First-principles data

crystal & space group & system & expt. & theory & remark & result \\
\hline
C9H6FNO3Te & P-1 & - & - & LDA & - & average volume per atom 9.9 Å³ per atom \\
KNbSe2 & P63/mmc & - & - & GGA-PBEsol & - & formation energy -1.05 eV atom⁻¹ \\
FeSn4 & P4/mcc & - & - & rVV10 & - & theoretical VBM–CBM gap 0.00 eV \\
Cs5AuO2Te & P4/mmm & +1.5% uniaxial strain along [001], other dimensions held & - & HSE & - & theoretical lowest direct bandgap 2.180 eV; median of the optical transition energies 6.918 eV; ΔE vs. the undeformed cell 0.856 meV/atom; uniaxial normal stress (compression negative) 0.505 GPa \\
W2CoNi4Cu & P4/mmm & - & - & r²SCAN & - & N(E) within ~0.2 eV of EF 1.820 states/eV per atom \\
C7H7BrO4 & P-1 & - & - & rVV10 & doubtful & reciprocal of the direction-averaged inverse hole effective mass 4.129 mₑ \\
C8H5ClN4 & P-1 & -0.5% biaxial strain in the (001) plane & unstrained C8H5ClN4 (P-1): volume 11.48 Å³/atom (187 K, diffraction) & rVV10 & - & average volume per atom 10.9 Å³ per atom \\
Ru3Ga & Pm-3m & - & - & GGA-PBEsol & without LO-TO splitting & highest-frequency Γ mode without LO–TO splitting 226 cm^-1 \\